Simulation summary

Compound; Symmetry; System; Method; Result; measured
ordered Sr₀.₅Ca₀.₅F₂; No. 123; (001) biaxial strain, ε∥ = -3%, ε⊥ = 0; DD-RSH-CAM; calculated direct gap Eg,dir 13.42 eV; -
ordered Hg₀.₆Zn₀.₄S₀.₄Te₀.₆; No. 44; -; hybrid DFT (HSE06); calculated direct gap Eg,dir 0.625 eV; -
33R-CSi; No. 160; pressurized to 4 GPa; hybrid DFT (HSE06); calculated direct gap Eg,dir 4.171 eV; CSi (cubic, F-43m) at ambient pressure: smallest direct gap 6.0 eV (300 K)
MgSnN2; Cm; -; hybrid DFT (HSE06); calculated direct gap Eg,dir 1.683 eV; MgSnN2 (alloy, Fm-3m): band gap 2.3 eV
CdMgTe₆Zn₄; No. 156; -; DD-r2SCANH; calculated direct gap Eg,dir 2.087 eV; -
CsPo; Pbam; +2% biaxial strain in the (001) plane; DFT (r2SCAN); calculated direct gap Eg,dir 0.936 eV; -
C20H24N4O10; P-1; at 1.5 GPa; GW (G0W0@r2SCAN); calculated direct gap Eg,dir 4.172 eV; -
γ-Si3N4; Fd-3m; -1.6% uniaxial strain along [110]; DFT (LDA); calculated direct gap Eg,dir 3.119 eV; unstrained Si3N4 (cubic spinel, Fd-3m): band gap 4.8 eV (powder, soft X-ray absorption and emission spectroscopy)
Cd₅S₂Te₄Zn; No. 8; -1.5% equibiaxial strain in (001); DFT-PBEsol; calculated direct gap Eg,dir 0.446 eV; -
CsAuSe2; P4/mbm; at 2 GPa; hybrid DFT (HSE06); "calculated direct gap Eg,dir 2.135 eV; hole effective mass (harmonic mean over directions) 0.953 m_0"; -
Ba₂H₂Se; No. 139; uniaxially strained by -0.8% along [100]; SCAN; calculated direct gap Eg,dir 2.390 eV; -
Cd₂InNaSe₄; No. 121; using the AgCd₂InSe₄ cell parameters; GW (G0W0@PBE); calculated direct gap Eg,dir 2.127 eV; -